Calculated properties

## inverse trirutile WV2O6
PBE+U results
volume: 11.3 Å³/atom
measured: volume 10.54 Å³/atom (diffraction)